DFT results

hafnium disulfide (space group #137); HSE06@PBE; theoretical smallest direct gap: 1.737 eV
ordered Hf0.75Zr0.25O2 (space group #1), +4.5% shear strain between [010] and [001]; HSE06@PBE; theoretical smallest direct gap: 5.904 eV
ordered Mg0.5Zn0.5O (space group #166); LDA+U; theoretical smallest direct gap: 2.966 eV; vs expt.: Mg0.5Zn0.5O (alloy, P63mc): band gap 4.5 eV (film)
Ge7Si6Sn (space group #5), +1% biaxial strain in the (100) plane; HSE06@PBE; theoretical smallest direct gap: 1.281 eV
C3GeSi2 (space group #156), on the lattice of PbSi2C3; DFT (PBE); theoretical smallest direct gap: 2.846 eV
ordered Hf0.5Ti0.5O2 (space group #164), on the lattice of HfSiO4; DFT (PBEsol); theoretical smallest direct gap: 4.256 eV
cadmium tin oxide (CdSn3O4) (space group #99); vdW-DF-cx; theoretical smallest direct gap: 1.292 eV
aluminum gallium phosphide (Al2GaP3) (space group #9); GW (G0W0@PBE); theoretical smallest direct gap: 2.583 eV
SiGe (space group P3m1); DFT (PBEsol); theoretical smallest direct gap: 0.646 eV
ordered ZrS1.5Se0.5, sheet, +0.8% biaxial strain in its plane; DFT (PBEsol); theoretical smallest direct gap: 1.112 eV
ordered Ti0.5Zr0.5O2 (space group #166); GW (G0W0@PBE); theoretical smallest direct gap: 3.217 eV; vs expt.: Ti0.5Zr0.5O2 (alloy, Pbcn): band gap 3.65 eV (diffuse reflectance at room temperature)
ordered In0.5Ga0.5As0.5P0.5 (space group #8); WC (remark: doubtful: the gap is so narrow that the bands may be crossed or inverted); theoretical smallest direct gap: 0.085 eV
ordered CdS0.75Se0.25 (space group #156); RPBE; theoretical smallest direct gap: 0.806 eV
AlBN2 (space group P3m1); HSE06@PBE; theoretical smallest direct gap: 5.762 eV
Cd2GeLi4PbS8 (space group #6), at 0.5 GPa; HSE06 hybrid DFT; theoretical smallest direct gap: 2.432 eV
yttrium indium nitride (YInN2) (space group #164), at 6 GPa; DFT (PBEsol); theoretical smallest direct gap: 0.943 eV
patrónite (vanadium tetrasulfide); HSE06 hybrid DFT; theoretical smallest direct gap: 1.613 eV; vs expt.: band gap 1.0 eV (approximate)
hafnium tin oxide (HfSnO4) (space group #115); GW (G0W0@PBE); theoretical smallest direct gap: 3.043 eV
ordered Zr0.25Ti0.75O2 (space group #115), -3.6% biaxial strain in the (110) plane, other dimensions held; HSE06 hybrid DFT; theoretical smallest direct gap: 3.790 eV
LuO7Si2Y (space group #12), -0.5% biaxial strain in the (100) plane; HSE06@PBE; theoretical smallest direct gap: 6.685 eV
lithium copper oxide (LiCuO) (space group #15), at 2.5 GPa; DFT (PBEsol); theoretical smallest direct gap: 0.192 eV
CaCdBiF (space group P4/nmm); DFT-LDA (remark: doubtful: the gap is so narrow that the bands may be crossed or inverted); theoretical smallest direct gap: 0.119 eV
magnesium zinc oxide (Mg2ZnO3) (space group #12), -1% biaxial strain in the (001) plane; PBE+D3; theoretical smallest direct gap: 3.085 eV
ordered GeS0.4Se0.2Te0.4 (space group #107); optB88-vdW; theoretical smallest direct gap: 0.653 eV